When ZrIn2Si (I4/mmm) is calculated with GGA-PBEsol, the lowest optical phonon at the zone centre (negative if imaginary) is 81.49 cm⁻¹, the resistivity from phonons at 300 K (in the basal plane) is 29.97 μΩ cm, the resistivity from phonons at 300 K (along c) is 23.46 μΩ cm, the electron-phonon coupling constant λ is 0.688 and the electrons' mean free path at 300 K is 4.732 nm.

When La4Al3GaO12 (P-1) is calculated with HSE, the lowest optical phonon at the zone centre (negative if imaginary) is 24.49 cm⁻¹.

When TiPtAl2 (P4/mmm) is calculated with PET-OMat-S (machine-learned potential), the lowest optical phonon at the zone centre (negative if imaginary) is 117.6 cm⁻¹.

When hexagonal ZnTe (P6_3mc) ((10-10) plane strained biaxially by +1.5%) is calculated with GGA-PBEsol, the lowest optical phonon at the zone centre (negative if imaginary) is 41.10 cm⁻¹, the mean lattice thermal conductivity at 300 K is 15.19 W/(m K), the lattice thermal conductivity across the c axis at 300 K is 15.21 W/(m K), the lattice thermal conductivity along the c axis at 300 K is 15.14 W/(m K) and the mean lattice thermal conductivity at 300 K with a single isotope of each element is 15.68 W/(m K). When unstrained ZnTe (F-43m) is measured, the thermal conductivity is 18 W/(m K) (300 K). When unstrained ZnTe (cubic, F-43m) is measured, the thermal conductivity is 0.18 W/(cm K) (300 K).

When Ga4NP2Sb (P3m1) (-2% uniaxial deformation along [1-100]) is calculated with GGA-PBEsol, the lowest optical phonon at the zone centre (negative if imaginary) is 40.26 cm⁻¹.

We ran PET-MAD-S 1.6 (machine-learned potential) on Sr2PbS3 (P-3m1) and found that its lowest optical phonon at the zone centre (negative if imaginary) is 46.94 cm⁻¹, its mean lattice thermal conductivity at 300 K is 1.984 W/(m K), its lattice thermal conductivity across the c axis at 300 K is 2.246 W/(m K), its lattice thermal conductivity along the c axis at 300 K is 1.459 W/(m K) and its mean lattice thermal conductivity at 300 K with a single isotope of each element is 1.990 W/(m K).

When AgSbF4 (P4/mmm) is calculated with PBEsol+D4, the lowest optical phonon at the zone centre (negative if imaginary) is -148.6 cm⁻¹, the mean electronic relative permittivity is 3.719, the long-wavelength refractive index (mean over directions) is 1.928 and the birefringence (extraordinary less ordinary index) is -0.063.

When HfSnS2Se2 (P-3m1) is calculated with rev-vdW-DF2, the lowest optical phonon at the zone centre (negative if imaginary) is 25.72 cm⁻¹, the mean lattice thermal conductivity at 300 K is 6.303 W/(m K), the lattice thermal conductivity across the c axis at 300 K is 9.011 W/(m K), the lattice thermal conductivity along the c axis at 300 K is 0.885 W/(m K) and the mean lattice thermal conductivity at 300 K with a single isotope of each element is 6.392 W/(m K).

We ran r2SCAN+D3(BJ)-ATM on AlNbO4 (F-43m) and found that its lowest optical phonon at the zone centre (negative if imaginary) is 29.16 cm⁻¹, its mean electronic relative permittivity is 2.224, its long-wavelength refractive index (mean over directions) is 1.491 and its birefringence (extraordinary less ordinary index) is 0.000.

We ran r²SCAN on AlSiCN (P3m1) (ε_biax = +2.4% in the (0001) plane, all other strains zero) and found that its lowest optical phonon at the zone centre (negative if imaginary) is 259.3 cm⁻¹, its mean electronic relative permittivity is 5.456, its long-wavelength refractive index (mean over directions) is 2.336 and its birefringence (extraordinary less ordinary index) is -0.027.

We ran CHGNet 0.3.0 (machine-learned potential) on TiAu5 (Cmmm) and found that its lowest optical phonon at the zone centre (negative if imaginary) is 21.83 cm⁻¹.

We ran LDA on Cd3GeI8 (R-3m) and found that its lowest optical phonon at the zone centre (negative if imaginary) is 36.53 cm⁻¹.

When SrGaB2O6 (R-3) is calculated with r²SCAN, the lowest optical phonon at the zone centre (negative if imaginary) is 125.6 cm⁻¹.

When BaSrCdAs2 (Cmc2_1) is calculated with GGA-PBEsol, the lowest optical phonon at the zone centre (negative if imaginary) is 61.42 cm⁻¹.

We ran GGA-PBEsol on NaBi2TaO6 (R3) ((10-10) plane strained biaxially by -1.5%) and found that its lowest optical phonon at the zone centre (negative if imaginary) is 84.05 cm⁻¹, its mean electronic relative permittivity is 5.664 and its long-wavelength refractive index (mean over directions) is 2.380.

When Zn2BiSbO6 (R-3) is calculated with r²SCAN, the lowest optical phonon at the zone centre (negative if imaginary) is -34.73 cm⁻¹, the mean electronic relative permittivity is 4.674, the long-wavelength refractive index (mean over directions) is 2.162 and the birefringence (extraordinary less ordinary index) is 0.086.

We ran PET-OMAD-S (machine-learned potential) on Ti4TaV3Mn2 (Amm2) and found that its lowest optical phonon at the zone centre (negative if imaginary) is 22.66 cm⁻¹.

When Sr2AgAs (Fm-3m) is calculated with r²SCAN, the lowest optical phonon at the zone centre (negative if imaginary) is 75.07 cm⁻¹.

When AlScN2 (C2/m) (-3% biaxial strain in the (100) plane) is calculated with GGA-PBEsol, the lowest optical phonon at the zone centre (negative if imaginary) is 200.5 cm⁻¹.

When CaMnRhP2 (I-4m2) (+0.5% uniaxial deformation along [100]) is calculated with r²SCAN, the lowest optical phonon at the zone centre (negative if imaginary) is 171.5 cm⁻¹.

When Cs2K2ZnAs2 (R-3m) (in the Cs2K2ZnSb2 lattice) is calculated with SOGGA, the lowest optical phonon at the zone centre (negative if imaginary) is 33.58 cm⁻¹.

When WAl5 (R32) (+1.2% uniaxial deformation along [1-100]) is calculated with GGA-PBEsol, the lowest optical phonon at the zone centre (negative if imaginary) is 150.0 cm⁻¹.

When CsRb2BiF6 (R3) is calculated with CAM-B3LYP, the lowest optical phonon at the zone centre (negative if imaginary) is 60.46 cm⁻¹.

When AgH (P63/mmc) is calculated with vdW-DF3-opt1, the lowest optical phonon at the zone centre (negative if imaginary) is -1176 cm⁻¹.